First-principles data

1. CrPt7 (I4/mmm): MACE-MPA-0 (machine-learned potential) softest optical mode frequency at q = 0 (negative if unstable) 75.73 cm⁻¹
2. Zr6NO (R-3): r2SCAN softest optical mode frequency at q = 0 (negative if unstable) 112.1 cm⁻¹
3. MnGeO3 (C2/c), antiferromagnetic order between adjacent (001) planes: PBEsol cell volume per atom 11.7 Å³ per atom [observed: MnGeO3 (Pbca): volume 12.07 Å³/atom (diffraction)]
4. OsSn2 (I4/mcm), uniaxial strain ∥ [100]: +3%: r2SCAN (remark: doubtful: the cell's symmetry or starting geometry may have kept it from a lower structure) mean density of states in a window of roughly ±0.2 eV centred on EF 0.819 states/eV per atom, E_strained − E_unstrained 10.94 meV atom⁻¹, stress along the uniaxial loading direction (positive for tension) 5.420 GPa